At the GGA-PBEsol level, Mg3Cd2ZnS6 (P-4m2) shows a CBM effective mass of 0.20 m₀. At the r2SCAN-L level, rhombohedral ordered Cd₀.₂Zn₀.₈O (R3m) (under biaxial strain of +2% in the (0001) plane) shows a computed minimum direct band gap of 0.402 eV. At the HISS level, orthorhombic Nb₃Ru (Immm) (remark: doubtful: it includes the strain energy of another functional's geometry) shows a total energy with respect to the P4/mmm structure of 15.09 meV per atom. At the r2SCAN+D3(BJ) level, BiPS2I2 (Pm) shows a CBM effective mass of 0.36 m₀. At the PET-OMAD-S (machine-learned potential) level, orthorhombic ordered Cd₀.₂Mg₀.₈S₀.₂Se₀.₈ (Imm2) shows a V/N of 25.8 Å^3/atom. At the HSE level, rhombohedral AuIn₂Ag₂Sb (R-3m) (remark: doubtful: it includes the strain energy of another functional's geometry) shows a formation energy per atom of -0.06 eV/atom. At the optB86b-vdW level, rhombohedral Y₆NbO₁₂ (R-3) shows a DOS near EF (about ±0.4 eV) of 0.610 states/eV per atom. At the DD-r2SCANH level, orthorhombic BAl₄As₄Sb (Imm2) shows a computed minimum direct band gap of 1.171 eV. At the HSE level, rhombohedral Pb₄SnSe₃Te₂ (R3m) shows a formation energy per atom of -0.50 eV/atom. At the r²SCAN level, tetragonal NaTaAs₂ (I-42d) shows a formation energy per atom of -0.24 eV/atom. According to r²SCAN, BIBO (BIBO) (remark: without LO-TO splitting) has a top zone-centre optical mode of 1460 cm^-1. As measured, BiB3O6 (C2) has a highest zone-centre phonon of 1484 cm⁻¹ (single crystal, 300 K, polarized infrared reflectivity). At the GGA-PBEsol level, monoclinic ordered PbSi₁.₅Ge₁.₅ (Cm) shows a polycrystalline shear wave velocity of 2.305 km/s and an elastic Debye temperature θD of 259.6 K.